With HSE06, we obtain for Y2CuO2 (I4/mmm) a volume of 18 Å³/atom.

Calculations on MgCd$_2$S$_3$ (I-4m2) with PBEsol yield a volume of 24 Å³/atom.

With PBEsol, we obtain for LiRh$_2$NiC (P4/mmm) a volume of 12 Å³/atom.

Calculations on GaAl$_3$PNAs$_2$ (Cm) with HSE06 yield a volume of 19 Å³/atom.

Calculations on Sc$_4$AsS$_4$ (I4/m) with HSE06 yield a volume of 20 Å³/atom.

Calculations on La$_6$Zn$_4$AlGa (I4/mmm) with SCAN+rVV10 yield a volume of 26 Å³/atom.

With MACE-MPA-0 (machine-learned potential), we obtain for Cd6S5Se (P-3m1) a volume of 21 Å³/atom.

Calculations on Pb$_2$CdI$_6$ (P-31m) (under biaxial strain of -1.5% in the (0001) plane) with LDA yield a volume of 37 Å³/atom.

Calculations on Li$_2$BeSiTe$_4$ (I-4) with PBEsol yield a volume of 27 Å³/atom.

Calculations on TaTiGe$_2$ (P2/m) with r²SCAN+SOC yield a volume of 16 Å³/atom.

Calculations on strontium titanium oxide (SrTiO$_3$) (Imma) with rigid-ion Morse (force field) (remark: doubtful) yield a volume of 12 Å³/atom. Measurements on SrTiO3 (Pm-3m) find a volume of 11.91 Å³/atom (diffraction).

Calculations on AlB2-type tungsten diboride with r²SCAN+D3(BJ)-ATM+SOC yield a volume of 9 Å³/atom. When WB2 (P6/mmm) is measured, the volume is 8.03 Å³/atom (diffraction).

Calculations on Ca1 In4 O8 Sr1 (F4̄3m, No. 216) with PBEsol yield a volume of 15 Å³/atom.

Calculations on InGa$_5$ScSb$_7$ (R3m) with PBEsol yield a volume of 30 Å³/atom.

Calculations on CaSc$_2$Ni$_3$ (P4/mmm) with PBEsol yield a volume of 16 Å³/atom.

Calculations on SrPbSn$_2$O$_6$ (Imm2) with SevenNet-0+D3(BJ) (machine-learned potential) yield a volume of 14 Å³/atom.